crystal, symmetry, system, functional, remark, result, measured
Ba2Sr2SbBiO, I4mm, 1/1 SL, HSE06 hybrid DFT, -, ρ 5.423 g cm⁻³; ⟨d_NN⟩ 2.880 Å; unit cell dimension a 5.148 Å; c lattice constant 18.41 Å; average distance from Ba to the nearest atom 2.620 Å; average distance from Sr to the nearest atom 2.843 Å, -
VTiB2, Amm2, 3/3 SL, r2SCAN meta-GGA, -, ρ 5.120 g cm⁻³; ⟨d_NN⟩ 2.035 Å; unit cell dimension a 8.994 Å; cell length b 3.154 Å; c lattice constant 8.262 Å; average bond length from V to its 7 closest atoms 2.304 Å, -
LuY, P-6m2, 3/3 SL, r2SCAN meta-GGA, -, ρ 7.028 g cm⁻³; ⟨d_NN⟩ 3.449 Å; unit cell dimension a 3.590 Å; c lattice constant 16.76 Å; average bond length from Lu to its 12 closest atoms 3.505 Å; average bond length from Y to its 12 closest atoms 3.563 Å, -
Al6NbTa, P4/nmm, 2/2 SL, r2SCAN meta-GGA, -, ρ 5.761 g cm⁻³; ⟨d_NN⟩ 2.711 Å; unit cell dimension a 3.835 Å; c lattice constant 17.08 Å; average bond length from Ta to its 12 closest atoms 2.813 Å; average bond length from Nb to its 12 closest atoms 2.821 Å, -
GaRhCoMo, P4/mmm, 2/2 SL, DFT (PBEsol), -, ρ 10.39 g cm⁻³; ⟨d_NN⟩ 2.572 Å; unit cell dimension a 3.862 Å; c lattice constant 14.04 Å; average bond length from Rh to its 12 closest atoms 2.705 Å; average bond length from Co to its 12 closest atoms 2.597 Å, -
Co2Ir3Zn3, Pmmn, 2/2 SL, DFT (PBEsol), doubtful, ρ 14.36 g cm⁻³; ⟨d_NN⟩ 2.597 Å; unit cell dimension a 3.741 Å; cell length b 7.517 Å; c lattice constant 7.326 Å; average bond length from Ir to its 12 closest atoms 2.625 Å, -
ZrTiSi2O8, I-4m2, 1 + 1 superlattice, HSE06 hybrid DFT, -, ρ 4.353 g cm⁻³; ⟨d_NN⟩ 1.694 Å; unit cell dimension a 6.461 Å; c lattice constant 5.907 Å; average bond length from Zr to its 8 closest atoms 2.175 Å; average bond length from Ti to its 8 closest atoms 2.115 Å, -
Ga8La2MgCa, P-4m2, 1/1 SL, r2SCAN meta-GGA, -, ρ 5.968 g cm⁻³; ⟨d_NN⟩ 2.896 Å; unit cell dimension a 5.677 Å; c lattice constant 7.770 Å; average bond length from Ca to its 16 closest atoms 3.337 Å; average bond length from Mg to its 16 closest atoms 3.322 Å, -
chalcopyrite AlCuSe2, -, -, HSE06 hybrid DFT, -, ρ 4.717 g cm⁻³; ⟨d_NN⟩ 2.411 Å; unit cell dimension a 5.631 Å; c lattice constant 11.04 Å; average bond length from Al to its 4 closest atoms 2.399 Å, "density = 4.69 g/cm³ (chalcopyrite, 298 K), a = 5.617, c = 10.922 Å (diffraction)"
NbSeS, R3m, 1/1 SL, r2SCAN+D3(BJ), -, ρ 5.379 g cm⁻³; ⟨d_NN⟩ 2.514 Å; unit cell dimension a 3.422 Å; c lattice constant 18.62 Å; average bond length from S to its 3 closest atoms 2.472 Å; average bond length from Se to its 3 closest atoms 2.598 Å, -
In2BrCl, Pmmn, 2/2 SL, DFT (PBEsol), -, ρ 4.393 g cm⁻³; ⟨d_NN⟩ 3.141 Å; unit cell dimension a 4.510 Å; cell length b 6.415 Å; c lattice constant 9.015 Å; average bond length from Br to its 6 closest atoms 3.238 Å, -
Co10CuPd, P-6m2, 1 + 1 superlattice, DFT (PBEsol), -, ρ 9.682 g cm⁻³; ⟨d_NN⟩ 2.425 Å; unit cell dimension a 2.497 Å; c lattice constant 24.12 Å; average bond length from Cu to its 12 closest atoms 2.511 Å; average bond length from Pd to its 12 closest atoms 2.567 Å, -